SnFeCuLiS4 [I-4] by r2SCAN meta-GGA -> largest atomic moment 3.27 μB, lead of parallel spins over the best other order -18 meV per magnetic atom
Ti4Co3CaO12 [R3] by r2SCAN+U (remark: the magnetic order is undecided) -> largest atomic moment 2.58 μB, magnetisation 0.51 T, lead of parallel spins over the best other order 0.0 meV per magnetic atom [measured: Ti4Co3CaO12 (Im-3): ordered moment 3.76 μB (for Co, 1.6 K, neutron powder diffraction)]
NiPbAg4O6 [P312] by r2SCAN+U -> largest atomic moment 1.65 μB, magnetisation 0.00 T, size of the spin polarisation at Fermi level 0.00 %, lead of parallel spins over the best other order -8 meV per magnetic atom
stoiberite (V2Cu5O10) by r2SCAN+U -> largest atomic moment 0.70 μB, magnetisation 0.00 T, lead of parallel spins over the best other order -9 meV per magnetic atom
Nb5Ti [P-3m1] by r2SCAN+rVV10 -> largest atomic moment 0.52 μB, magnetisation 0.10 T, size of the spin polarisation at Fermi level 9 %, lead of parallel spins over the best other order 10 meV per magnetic atom
Fe5Si3 [Cmmm] by revTPSS -> largest atomic moment 2.60 μB, magnetisation 0.57 T, size of the spin polarisation at Fermi level 95 %, lead of parallel spins over the best other order 26 meV per magnetic atom [measured: Fe5Si3 (Mn5Si3 type, P63/mcm): ordered moment 1.05 μB (for Fe, one of two inequivalent Fe sites); Fe5Si3 (P63/mcm): saturation magnetisation 0.75 T]
PtCoFe2 [P4/mmm] by r2SCAN meta-GGA -> largest atomic moment 3.19 μB, magnetisation 0.00 T, size of the spin polarisation at Fermi level 0.00 %, lead of parallel spins over the best other order -4 meV per magnetic atom
MnV5Cl12 [P-3m1] by r2SCAN+U+rVV10 -> largest atomic moment 4.47 μB, magnetisation 0.00 T, lead of parallel spins over the best other order -30 meV per magnetic atom
MnPt3O8 [R-3m] by HSE06 hybrid DFT -> largest atomic moment 2.68 μB, magnetisation 0.00 T, lead of parallel spins over the best other order -9 meV per magnetic atom
PtCuLa4Ba2O10 [Cmmm] by r2SCAN+U (remark: the magnetic order is undecided) -> largest atomic moment 0.63 μB, magnetisation 0.04 T, lead of parallel spins over the best other order 0.0 meV per magnetic atom
NiBiPb6TlSi6O21 [R-3] by r2SCAN meta-GGA (remark: the magnetic order is undecided) -> largest atomic moment 1.66 μB, magnetisation 0.04 T, lead of parallel spins over the best other order 0.0 meV per magnetic atom
Ta2Ti2Sr3KO12 [R-3m] by r2SCAN meta-GGA -> largest atomic moment 0.22 μB, magnetisation 0.00 T, size of the spin polarisation at Fermi level 0.00 %, lead of parallel spins over the best other order -5 meV per magnetic atom
MnGa2Ge [P42/mnm] by r2SCAN meta-GGA -> largest atomic moment 1.21 μB, magnetisation 0.00 T, lead of parallel spins over the best other order -18 meV per magnetic atom
HfCu2O4 [I41/a] by r2SCAN+U (remark: the magnetic order is undecided) -> largest atomic moment 0.64 μB, magnetisation 0.00 T, lead of parallel spins over the best other order 0.0 meV per magnetic atom
Ni8LiO9 [R-3] by r2SCAN meta-GGA -> largest atomic moment 1.54 μB, magnetisation 0.00 T, size of the spin polarisation at Fermi level 0.00 %, lead of parallel spins over the best other order -87 meV per magnetic atom
Zn2La [P6/mmm] by r2SCAN meta-GGA -> largest atomic moment 0.12 μB, magnetisation 0.07 T, size of the spin polarisation at Fermi level 26 %